Computed values

Crystal; Space group; System; Functional; Remark; Result; experimental value
tetragonal B₂AsSb; P4̄m2, No. 115; +2% (001) biaxial strain, out-of-plane dimension fixed; LDA; -; lowest optical phonon at the zone centre (negative if imaginary) 155.7 cm⁻¹; -
Nb3MoO8; Cmmm; -3% biaxial strain in the (100) plane; r2SCAN; -; "longest distance from Nb to its first shell of neighbours 2.105 Å; strain normal to the (100) plane 1.332 %"; -
wurtzite CdTe; P63mc; -; HSE06; -; calculated smallest direct gap 1.403 eV; CdTe (P63mc): band gap 1.47 eV (film, UV-Vis absorption)
tetragonal HfVO₄ (hafnium vanadium oxide); P4̄m2, No. 115; -; AM05; -; largest spin moment on one atom 1.023 μB; -
monoclinic CuAl₂B₆ (copper aluminum boride); C2/m, No. 12; -3.6% (001) biaxial strain, out-of-plane dimension fixed; PBEsol; -; "mean distance to the nearest neighbour 1.875 Å; shortest distance from Al to its first shell of neighbours 2.260 Å; longest distance from Al to its first shell of neighbours 2.401 Å"; -
monoclinic GeSiO₄; P2₁/c, No. 14; uniaxial [001] strain of -1%; GLLB-SC; -; hole mass (harmonic mean over directions) 1.456 m_e; -
rhombohedral TiBiFe₂O₆ (titanium bismuth iron oxide); R3, No. 146; at 6 GPa; SCAN; -; net moment 0.0 μB/atom; -
monoclinic K₆Si₂O₇; P2₁/c, No. 14; at 4 GPa; MACE-MPA-0 (machine-learned potential); -; volume 16 Å³/atom; K6Si2O7 (P21/c) at ambient pressure: volume 17.05 Å³/atom (diffraction)
orthorhombic HfMoSi (hafnium molybdenum silicide); Pnma, No. 62; -; PET-MAD-S 1.6 (machine-learned potential); -; volume 16 Å³/atom; -
hexagonal HfO₂ (hafnium oxide); P6₂22, No. 180; -; r2SCAN; -; volume 24 Å³/atom; HfO2 (P21/c): volume 11.53 Å³/atom (diffraction)
MgZn2Te3; P3m1; -; PBEsol; -; lowest optical phonon at the zone centre (negative if imaginary) 23.43 cm⁻¹; -
monoclinic HfZrN₂ (hafnium zirconium nitride); C2/m, No. 12; -; PBEsol; -; energy of formation -2.0 eV/atom; -
orthorhombic MnSeO₄; Cmcm, No. 63; AFM stacking of FM (001) layers; MS2; doubtful: it includes the strain energy of another functional's geometry; energy relative to the ferromagnetic start -19.83 meV per Mn atom; -
orthorhombic Rb₂Ca₂Cl₅Br; Cmmm, No. 65; in the Cs₂Ca₂Cl₅Br lattice; RPBE; -; calculated smallest direct gap 5.075 eV; -
Mo₃S₄Se₂; -; 2D sheet, under an in-plane biaxial strain of +1%; GFN1-xTB (tight binding); -; lowest optical phonon at the zone centre (negative if imaginary) 85.60 cm⁻¹; -
tetragonal ZrTiN₂ (zirconium titanium nitride); P4/mmm, No. 123; at 3 GPa; PBEsol; -; "lattice constant a 3.111 Å; lattice constant c 4.379 Å; density 6.546 g/cm³; mean distance to the nearest neighbour 2.190 Å; shortest distance from Zr to its first shell of neighbours 2.190 Å; longest distance from Zr to its first shell of neighbours 2.200 Å"; -
tetragonal CdCuCl₄ (cadmium copper chloride); I4̄, No. 82; -; PBE; -; largest spin moment on one atom 0.459 μB; -
hexagonal WSi₂; -; under biaxial strain of +2% in the (112̄0) plane; PBEsol; -; lowest optical phonon at the zone centre (negative if imaginary) 142.5 cm⁻¹; -
cubic Mg₄Se₃S; Pm3̄m, No. 221; -; optB88-vdW; -; "shear modulus (Hill average) 46.02 GPa; Young's modulus (Hill average) 111.1 GPa; elastic constant C11 125.5 GPa; elastic constant C12 32.09 GPa; elastic constant C44 45.56 GPa"; -
WO3; P4/nmm; -4.5% biaxial strain in the (110) plane, other dimensions held; MACE-MPA-0 (machine-learned potential); doubtful; "energy relative to the unstrained cell 108.9 meV/atom; mean in-plane stress, positive in tension -31.90 GPa"; -
rhombohedral In₂GaAlO₆ (indium gallium aluminum oxide); R3, No. 146; under biaxial strain of +1% in the (112̄0) plane; PBEsol; -; "lattice constant a 5.265 Å; lattice constant c 13.90 Å; density 6.367 g/cm³; mean distance to the nearest neighbour 1.980 Å; shortest distance from Al to its first shell of neighbours 1.925 Å; longest distance from Al to its first shell of neighbours 1.981 Å"; -
W2S3Se; -; sheet, +1% uniaxial strain in its plane, at right angles to a shortest lattice vector, other dimensions held; HSE06; -; calculated smallest direct gap 2.373 eV; -
NbMnPb2Si2; C2/m; -; PBE; -; "density of states within about 0.2 eV of the Fermi level 0.590 states/eV per atom; spin polarisation near the Fermi level -24.79 %; largest spin moment on one atom 3.619 μB"; -
orthorhombic MnTa₂NbO₈ (manganese tantalum niobium oxide); Imm2, No. 44; -; PBEsol; not the ground state; volume 12 Å³/atom; -